DFT results

[r2SCAN+rVV10] inverse perovskite Sr₃GeO [Pnma]: volume = 25 Å³/atom [experiment: volume 25.73 Å³/atom (diffraction)]